Computed values

GGA-PBE run on GaN (gallium(III) nitride), -1% equibiaxial strain in (0001) finished: cell volume per atom = 12.0 A^3/atom [experimental value: unstrained GaN (P63mc): volume 11.52 Å³/atom (diffraction)]
GGA-PBE run on HfWCN (No. 156) finished: DOS near E_F (about ±0.2 eV) = 0.377 states/eV per atom, ⟨v_F⟩ = 3.565 10⁵ m/s
DFT-LDA run on AlWMoNi (No. 216) finished: elastic stiffness coefficient c44 = 96.03 GPa, polycrystalline Poisson's ratio ν (Hill average) = 0.373, polycrystalline longitudinal sound velocity = 5.450 km s⁻¹, v_t (polycrystal) = 2.454 km s⁻¹, Θ_D (elastic) = 344.2 K
GGA-PBEsol run on TaWMo2 (No. 216) finished: enthalpy of formation = -0.10 eV/atom
revPBE+D3(BJ) run on ZnTe (zinc telluride), -3.6% equibiaxial strain in (001) finished: cell volume per atom = 26.9 A^3/atom [experimental value: unstrained ZnTe (F-43m): volume 28.08 Å³/atom (diffraction)]
MACE-MPA-0 (machine-learned potential) run on Ag2BC2 (No. 139) (remark: doubtful: it relaxed to a cell whose proportions differ from the given one's by over 8%) finished: cell volume per atom = 12.0 A^3/atom
LAK run on MgZnTe2 (R3m) finished: cell volume per atom = 32.4 A^3/atom
GW (G₀W₀@PBE) run on rocksalt barium selenide, +0.5% equibiaxial strain in (001) finished: computed VBM–CBM gap = 3.03 eV [experimental value: unstrained BaSe (Fm-3m): band gap 3.58 eV]
PBE+D3 run on zincblende zinc(II) oxide, +1.2% equibiaxial strain in (001) finished: computed E_g^dir = 0.825 eV [experimental value: unstrained ZnO (zinc blende, F-43m): band gap 3.27 eV]
GGA-PBEsol run on In2AlP2Sb (No. 119) finished: enthalpy of formation = -0.20 eV/atom
HSE run on niobium iron antimonide half-Heusler, at p = 3 GPa finished: computed VBM–CBM gap = 1.22 eV [experimental value: NbFeSb (F-43m) at ambient pressure: band gap 0.41 eV (room-temperature FTIR reflectance)]
PET-OMAD-S (machine-learned potential) run on CaCo2Ge2 (No. 139) finished: bulk modulus B = 105 GPa